DFT results

| Compound | Symmetry | Case | experiment | Functional | Remark | Result |
|---|---|---|---|---|---|---|
| epsilon-NNb | - | started as P63/mmc (form 1) | - | LDA | - | density of states N(E) averaged over approximately E<sub>F</sub> ± 0.2 eV 0.589 states/eV per atom |
| N<sub>4</sub>Sn<sub>3</sub> | #220 | - | N4Sn3 (Fd-3m): nanoindentation hardness = 13 GPa (polycrystal, load 0.003 N, nanoindentation); N4Sn3 (γ, spinel, Fd-3m): shear modulus = 64 GPa (nanoindentation) | MACE-MPA-0 (machine-learned potential) | - | Voigt–Reuss–Hill shear modulus 39.64 GPa; E<sub>Hill</sub> 106.3 GPa; E − E(P63/m) 23.89 meV per atom; Poisson's ratio (Voigt–Reuss–Hill average) 0.341; Vickers hardness predicted by an empirical model 5.986 GPa; longitudinal acoustic velocity (polycrystalline average) 5.101 km s⁻¹ |
| CoFe<sub>2</sub>Zn | #123 | - | - | PET-OMat-S (machine-learned potential) | - | frequency of the lowest Γ-point optical mode (negative values denote imaginary frequencies) 168.1 cm^-1 |
| AlInO<sub>3</sub> | #161 | +2% biaxial strain in the (0001) plane | - | MACE-MPA-0 (machine-learned potential) | - | E<sub>strain</sub> 10.80 meV per atom; mean in-plane stress (negative in compression) 8.047 GPa |
| IPPd<sub>8</sub> | #81 | +2% uniaxial strain along [110] | - | GGA-PBE | - | volume 16.6 Å3/atom |
| Hf<sub>2</sub>O<sub>8</sub>TiZr | #115 | - | - | GGA-PBE | - | calculated min. direct gap 2.293 eV |
| HfSn3O8 | C222 | - | - | GGA-PBEsol | without LO-TO splitting | highest Γ-point phonon frequency 762 cm^-1 |
| NiPdSn<sub>2</sub> | #31 | - | - | GGA-PBEsol | - | E<sub>f</sub> -0.39 eV/atom |
| AlGaO<sub>3</sub> | #4 | -0.75% uniaxial strain along [100] | AlGaO3 (alloy, R-3c): band gap = 6.45 eV (film, XPS energy-loss onset) | GGA-PBEsol | - | calculated min. direct gap 3.329 eV |
| Hf<sub>2</sub>MoN<sub>4</sub>Zr | #187 | P-6m2 order with 0% unlike pairs | - | LDA | - | calculated band gap 0.00 eV |
| MgZnO2 | P3m1 | +2.4% uniaxial strain along [0001] | - | GGA-PBE | - | mean lateral strain ε<sub>lat</sub> -0.689 % |
| AlIn<sub>4</sub>P<sub>5</sub> | #8 | - | - | GGA-PBE | doubtful: it includes the strain energy of another functional's geometry | E<sub>f</sub> -0.32 eV/atom |
| CeMoSi | #129 | on the lattice of CeFeSi | - | GGA-PBEsol | - | mean NN distance 2.602 angstrom; mean Mo-site bond distance (CN = 4) 2.492 angstrom |
| Cs4PbCl6 | R-3c | -0.8% biaxial strain in the (11-20) plane | - | GGA-PBE | - | volume 39.7 Å3/atom |
| GaIn<sub>3</sub>Se<sub>3</sub>Te | #156 | +2.4% biaxial strain in the (0001) plane, other dimensions held | - | PBE+D3(BJ) | - | E<sub>strain</sub> 8.254 meV per atom; mean in-plane stress (negative in compression) 1.789 GPa |
| BaBiCdF | #129 | - | - | CHGNet 0.3.0 (machine-learned potential) | doubtful: it relaxed to a cell whose proportions differ from the given one's by over 8% | volume 28.6 Å3/atom |